When triiron silicide (Fe3Si) (I4/mmm) is calculated with HSE12s (remark: doubtful: it relaxed to a cell whose proportions differ from the given one's by over 8%), the density of states within about 0.4 eV of the Fermi energy is 0.297 states/eV per atom, the spin polarisation in the vicinity of the Fermi level is -36.52 % and the maximum spin magnetic moment on a single atom is 3.170 μB. When Fe3Si (DO3, Fm-3m) is measured, the ordered moment is 2.23 μB (for Fe, D site, 8 nearest Fe neighbours, neutron diffraction).

We ran PET-OMat-S (machine-learned potential) on dizirconium silicide (Zr2Si) (I4/mcm) (remark: without LO-TO splitting) and found that its highest Γ-point phonon frequency is 329 1/cm.

When Ag4Ge2S4TeSe (Cm) is calculated with hybrid DFT (HSE06), the ΔEf is -0.28 eV/atom.

We ran DFT (PBEsol) on CdAu2GeSe2Te2 (C2) and found that its cell volume per atom is 27.1 Å^3/atom.

We ran DFT (PBEsol) on Lu4S3O4 (Amm2) and found that its lowest zone-centre optic mode frequency (negative when imaginary) is 85.28 1/cm, its ⟨ε∞⟩ is 6.771 and its long-wavelength index of refraction (isotropic average) is 2.602.

When Pt2Ir3Gd (P6/mmm) is calculated with MACE-MPA-0 (machine-learned potential), the c44 is 82.50 GPa, the polycrystalline Poisson's ratio ν (Hill average) is 0.325, the longitudinal sound velocity vl (polycrystalline) is 4.340 km s⁻¹, the S-wave velocity of the polycrystalline material is 2.209 km s⁻¹ and the Debye temperature from elastic constants is 281.7 K.

When Sn2HfC3 (P3m1) is calculated with DD-RSH-CAM, the calculated lowest direct bandgap is 2.306 eV.

When AuAg2Na3Cl6 (C2/m) is calculated with hybrid DFT (HSE06) (remark: without LO-TO splitting), the highest Γ-point phonon frequency is 338 1/cm.

We ran hybrid DFT (HSE06) on Ga2Fe2YC (P4/mmm) ((001)-plane biaxial strain: +3%, cell clamped out of plane) and found that its density of states within about 0.2 eV of the Fermi energy is 0.271 states/eV per atom, its strain-induced change in total energy is 33.14 meV/atom and its direction-averaged in-plane stress σip (positive for tension) is 12.31 GPa.

When CuNiTe (F-43m) is calculated with hybrid DFT (HSE06), the K0 is 111 GPa.

When GaMoNbSc (P4mm) (+1% biaxial strain parallel to (110)) is calculated with optB88-vdW, the cell volume per atom is 17.8 Å^3/atom.

We ran r2SCAN+SOC on Hf2CuH2 (I4/mmm) and found that its density of states within about 0.2 eV of the Fermi energy is 0.612 states/eV per atom.

When Sr4CoAu (P4/mmm) is calculated with DFT (r2SCAN), the magnetization M is 0.26 μB per atom.

When Ca2Al2In (Immm) is calculated with r2SCAN+SOC, the ΔEf is -0.32 eV/atom.

When InZn3Ba (I4mm) is calculated with DFT (r2SCAN) (remark: without LO-TO splitting), the highest Γ-point phonon frequency is 154 1/cm.

When tetragonal SrTiO3 (I4/mcm) is calculated with PBEsol0, the calculated lowest direct bandgap is 4.074 eV. Measurements on it find a band gap of 3.26 eV (perovskite, single crystal, 3 K, optical absorption).

We ran DFT (LDA) on zinc sulfide (ZnS) (P3m1) (+0.8% biaxial strain parallel to (0001)) and found that its calculated lowest direct bandgap is 1.903 eV. In experiments on unstrained ZnS (zincblende, F-43m), the band gap is 3.54 eV (300 K, direct).

When TiAl3-type Pd3In (I4/mmm) (at 7.5 GPa) is calculated with DFT (r2SCAN), the ΔV/V0 is -4.090 %.

We ran DFT (LDA) on Ba4SeTe3 (Cmmm) and found that its calculated electronic band gap is 1.32 eV.

We ran DFT (r2SCAN) on Al2ZnPtCa (I4mm) and found that its crystal density is 6.184 g cm⁻³, its nearest-neighbor distance averaged over all atoms is 2.633 Å, its lattice constant a is 4.150 Å, its c-axis length is 11.06 Å and its average of the 16 shortest interatomic distances from the Ca site is 3.327 Å.

When Ba2OPo (P4/nmm) is calculated with r2SCAN+D4 (remark: without LO-TO splitting), the highest Γ-point phonon frequency is 363 1/cm.

We ran vdW-DF2 on LiAgAl2S4 (I-42m) and found that its ΔEf is -1.28 eV/atom.

We ran DFT (r2SCAN) on TiSc2B6 (P6/mmm) and found that its ΔEf is -0.95 eV/atom.

We ran BEEF-vdW on Zn2Au2CaSr (P-3m1) and found that its density of states within about 0.2 eV of the Fermi energy is 0.583 states/eV per atom.